Computed values

Within PET-MAD-S 1.6 (machine-learned potential), NbHfCN (P-6m2) is found to have a volume of 13.5 A^3/atom.

Sn2InAg9 (P-6m2) was studied in PBEsol (remark: doubtful: it includes the strain energy of another functional's geometry), where its formation enthalpy equals 0.10 eV atom⁻¹.

Ti3CaBa2O9 (Amm2) was studied in PBE, where its formation enthalpy equals -3.06 eV atom⁻¹.

Within PBEsol, AgAu2Zr5Hf (Fmm2) ((001)-plane biaxial strain: +4.5%, cell clamped out of plane) is found to have an electronic density of states near the Fermi level (within about 0.2 eV) of 0.647 states/eV per atom, a strain energy per atom of 60.86 meV/atom and an average in-plane stress (tensile positive) of 9.797 GPa.

Within PBEsol, ordered Hf0.5Zr0.5O2 (P-4m2) (+0.5% biaxial strain parallel to (001)) is found to have a strain energy per atom of 0.868 meV/atom and an average in-plane stress (tensile positive) of 2.920 GPa.

RhCo (P4/mmm) was studied in PBE, where its electronic density of states near the Fermi level (within about 0.2 eV) equals 1.240 states/eV per atom, its spin polarisation of the electronic states near the Fermi level equals -30.31 % and its maximum local spin moment equals 1.858 μB.

In5S5Cl (P2_1/m) (+1.5% biaxial strain parallel to (001)) was studied in PBE (remark: doubtful: the k-points may have missed a band edge, or a crossing of bands), where its directionally averaged hole effective mass (harmonic mean) equals 0.856 m_0.

L10 FePd was studied in PBE, where its net spin moment equals 1.65 μ_B/atom. Experiment gives Fe0.5Pd0.5 (alloy, Fm-3m) a saturation moment per atom of 1.586 μB.

Within SevenNet-0 (machine-learned potential), FePtNi2 (Pmm2) (-4.5% biaxial strain in the (001) plane) is found to have a strain energy per atom of 28.34 meV/atom and an average in-plane stress (tensile positive) of -7.568 GPa.

GaCoRe2 (Fm-3m) was studied in PBE, where its net spin moment equals 0.29 μ_B/atom.

Within r²SCAN, δ′-niobium nitride (P6_3/mmc) (uniaxial strain ∥ [0001]: -1%) is found to have a theoretical bandgap energy of 0.00 eV. In experiments on unstrained NbN (phase not stated), the band gap is 0 eV (a metal, no gap).

Within LDA, ordered Sn0.5Si0.5O2 (Cmmm) (uniaxial strain ∥ [100]: -1%) is found to have a strain energy per atom of 1.387 meV/atom and a σ (uniaxial, tension positive) of -4.380 GPa.

Within PBE, Ru11Mo (R32) (uniaxial strain ∥ [1-100]: +0.5%) is found to have a volume of 13.9 A^3/atom.

Within SevenNet-l3i5 (machine-learned potential), Na2K2OI2 (I4/mmm) is found to have a Voigt–Reuss–Hill shear modulus of 7.07 GPa, an E_Hill of 18.63 GPa, an elastic constant C11 of 27.75 GPa, an elastic constant C12 of 5.42 GPa, an elastic constant C13 of 12.77 GPa and an elastic constant C33 of 42.59 GPa.

Within PET-OMat-S (machine-learned potential), Mn3Ni3Ge2 (Amm2) is found to have a frequency of the lowest Γ-point optical mode (negative values denote imaginary frequencies) of 94.67 cm-1.

Within PBE, InY3N4 (C2/m) is found to have a static ε_r of 53.7.